Task: estimate the r2SCAN+rVV10 result for AlGaN$_{2}$ [P3m1, trigonal] (-2% equibiaxial strain in (11$\bar{2}$0)).
Answer: cell volume per atom 10.6 Å³ per atom

Task: estimate the PET-OMat-S (machine-learned potential) result for Ag$_{2}$In$_{3}$ [C2/m, monoclinic] (at a pressure of 0.5 GPa) (remark: doubtful: it relaxed to a cell whose proportions differ from the given one's by over 8%).
Answer: cell volume per atom 22.7 Å³ per atom

Task: estimate the LDA result for Ti$_{2}$VMoSi$_{8}$ [C222, orthorhombic].
Answer: cell volume per atom 13.1 Å³ per atom

Q: What does PBE give for Sn$_{2}$GeTe$_{3}$ [P$\bar{3}$m1, trigonal] (uniaxial strain ε = +2.4% along [1$\bar{1}$00])?
A: The cell volume per atom is 31.0 Å³ per atom.

Q: What does PBE give for GeSi$_{7}$ [P$\bar{4}$3m, cubic] (uniaxial strain ε = +2% along [111])?
A: The cell volume per atom is 21.1 Å³ per atom.

Q: What does PBE+D3(BJ) give for rock-salt AgCl?
A: The cell volume per atom is 20.9 Å³ per atom.
When AgCl (Fm-3m) is measured, the volume is 21.33 Å³/atom (diffraction).

Q: What does PBE give for ZrGa2-type TiAl$_{2}$ (uniaxial strain ε = +2.25% along [001])?
A: The cell volume per atom is 16.1 Å³ per atom.
As measured, unstrained TiAl2 (Cmmm) has a volume of 16.09 Å³/atom (diffraction).

Q: What does PBE give for β-Cr$_{3}$Al$_{9}$Si?
A: The cell volume per atom is 14.7 Å³ per atom.

Q: What does PBEsol give for CrTiCN [R3m] (+2% biaxial strain in the (0001) plane) (remark: not the ground state)?
A: The cell volume per atom is 9.2 Å³ per atom.

Task: estimate the PBE+D3(BJ) result for NaSb$_{2}$NbO$_{6}$ [P4mm, tetragonal] (at a pressure of 1 GPa).
Answer: cell volume per atom 14.2 Å³ per atom

Q: What does PBEsol give for 6H-SiC [P6$_{3}$mc, hexagonal] (initially P63mc, polymorph 2)?
A: The cell volume per atom is 10.3 Å³ per atom.
In experiments on SiC (P63mc), the volume is 10.36 Å³/atom (6-layer polytype, diffraction).

Task: estimate the PBEsol result for SnGeSi [P3m1, trigonal] (uniaxial strain ε = -2% along [11$\bar{2}$0]).
Answer: cell volume per atom 25.3 Å³ per atom

Task: estimate the PBEsol result for TaNbO4 [Cmmm] (at 9 GPa).
Answer: cell volume per atom 11.3 Å³ per atom

Task: estimate the PET-MAD-S 1.6 (machine-learned potential) result for LiPbH3 [Pm-3m].
Answer: cell volume per atom 10.6 Å³ per atom

Q: What does rev-vdW-DF2 give for ReSeTe [P$\bar{6}$m2, hexagonal]?
A: The cell volume per atom is 22.8 Å³ per atom.

Task: estimate the PBEsol result for K$_{6}$NbAsSe$_{8}$ [R3, rhombohedral].
Answer: cell volume per atom 30.9 Å³ per atom

Task: estimate the PET-OMat-S+D3(BJ) (machine-learned potential) result for Mn$_{3}$HgS$_{3}$Se [Pm, monoclinic].
Answer: cell volume per atom 23.2 Å³ per atom

Q: What does r2SCAN give for PNbS$_{4}$ [I$\bar{4}$, tetragonal] (-2% equibiaxial strain in (001))?
A: The cell volume per atom is 25.4 Å³ per atom.

Task: estimate the PBEsol result for Mg2GeZnS4 [P4mm].
Answer: cell volume per atom 17.4 Å³ per atom

Task: estimate the PBE+D3(BJ) result for ZrTe2 [P-3m1] (remark: doubtful).
Answer: cell volume per atom 28.4 Å³ per atom

Q: What does PBEsol give for B1 ScP?
A: The cell volume per atom is 18.1 Å³ per atom.
As measured, ScP (Fm-3m) has a volume of 18.74 Å³/atom (diffraction).

Q: What does PBE+U give for YNi$_{2}$F$_{8}$ [I$\bar{4}$2m, tetragonal]?
A: The cell volume per atom is 12.1 Å³ per atom.

Q: What does PBEsol give for LaRu4P12 [Im-3] (-1.5% biaxial strain in the (001) plane)?
A: The cell volume per atom is 15.0 Å³ per atom.

Task: estimate the PET-OMAD-S (machine-learned potential) result for In$_{2}$PSb [P3m1, trigonal].
Answer: cell volume per atom 29.8 Å³ per atom

Task: estimate the PBE+D3(BJ) result for HfPtSe$_{4}$ [P2/m, monoclinic] (at a pressure of 4 GPa).
Answer: cell volume per atom 20.6 Å³ per atom

Q: What does r2SCAN give for K3TaO8 [I-42m] (+0.75% biaxial strain in the (001) plane)?
A: The cell volume per atom is 15.2 Å³ per atom.

Q: What does PBEsol give for CsPbBr$_{2}$I [P4/mmm, tetragonal] (chemically ordered, P4/mmm)?
A: The cell volume per atom is 43.1 Å³ per atom.

Q: What does PBE give for Zr$_{2}$O$_{3}$Se [Pmm2, orthorhombic]?
A: The cell volume per atom is 18.3 Å³ per atom.

Q: What does PBEsol give for In5P2As3 [R3m]?
A: The cell volume per atom is 27.0 Å³ per atom.

Task: estimate the TPSS result for CdI2-type PdTe$_{2}$ (at a pressure of 8 GPa).
Answer: cell volume per atom 22.5 Å³ per atom
In the lab, PdTe2 (P-3m1) at ambient pressure shows a volume of 23.90 Å³/atom (113 K, diffraction).

Task: estimate the SevenNet-l3i5 (machine-learned potential) result for L21 LuAu$_{2}$In (+3% equibiaxial strain in (001)).
Answer: cell volume per atom 21.1 Å³ per atom
When unstrained LuAu2In (Fm-3m) is measured, the volume is 19.84 Å³/atom (diffraction).

Q: What does r2SCAN+rVV10 give for SnZnO2 [P4mm] (at 3 GPa)?
A: The cell volume per atom is 15.1 Å³ per atom.